fcc cobalt; r2SCAN meta-GGA; elastic tensor component C12 179.0 GPa; elastic tensor component C44 173.4 GPa; largest atomic spin magnetic moment 1.854 Bohr magnetons; Poisson's ratio (Voigt–Reuss–Hill average) 0.282; longitudinal sound velocity v_l (polycrystalline) 6.342 km s⁻¹; polycrystalline transverse sound velocity 3.496 km s⁻¹; vs measured: C12 160 GPa (298 K), C44 92 GPa (298 K), Poisson's ratio 0.337 (β (fcc), 298 K); Co (P63/mmc): transverse speed of sound 3000 m/s; Co (cubic close-packed (fcc), nanocrystalline, Fm-3m): ordered moment 1.8 μB (film, 21.6 nm, for Co, 300 K, SQUID magnetometry); Co (hcp, P63/mmc): longitudinal speed of sound 5730 m/s (293 K)
vanadium diselenide, atomically thin sheet; DFT (PBE); valence band maximum below the vacuum level 5.6 eV
rhombohedral sodium lithium bismuth oxide NaLiBi2O6 [R3]; DFT (PBEsol); volume per atom 13 A^3/atom
NaLaSn2O6 [I-42m]; SevenNet-0 (machine-learned potential); volume per atom 13 A^3/atom
orthorhombic lithium calcium aluminum phosphide LiCaAlP2 [Pmmm], (001) plane strained biaxially by -1.5%; PBEsol+D3; D(E) averaged from about 0.2 eV below to about 0.2 eV above E_F 0.497 states/eV per atom
cubic intermetallic Ca3In [Fm-3m]; revTPSS; D(E) averaged from about 0.2 eV below to about 0.2 eV above E_F 0.697 states/eV per atom; average Fermi velocity 4.098 10⁵ m/s
monoclinic tin molybdenum selenide SnMoSe4 [P2/m]; rev-vdW-DF2; D(E) averaged from about 0.2 eV below to about 0.2 eV above E_F 0.551 states/eV per atom
rhombohedral In2Ga3NAs4 [R3m]; PET-OMAD-S (machine-learned potential); elastic tensor component C11 39.05 GPa; elastic tensor component C12 101.7 GPa; elastic tensor component C13 38.22 GPa; elastic tensor component C33 140.2 GPa; elastic tensor component C44 22.90 GPa
rhombohedral ordered Sn0.125Ge0.125Si0.75 [R3m], (0001) plane strained biaxially by +2.4%; DFT (PBE); strain energy E_s 13.51 meV per atom; average in-plane normal stress (+ tensile, − compressive) 3.895 GPa
KCu4Se3 [P4/mmm], +1.2% uniaxial strain along [100]; r2SCAN meta-GGA; volume per atom 20 A^3/atom
trigonal ordered Ge0.125Si0.875C [P3m1]; DFT (PBE); hole effective mass m_h* harmonically averaged over directions 0.622 m₀
cubic intermetallic TaMnCoAl [F-43m]; DFT (PBE); volume per atom 13 A^3/atom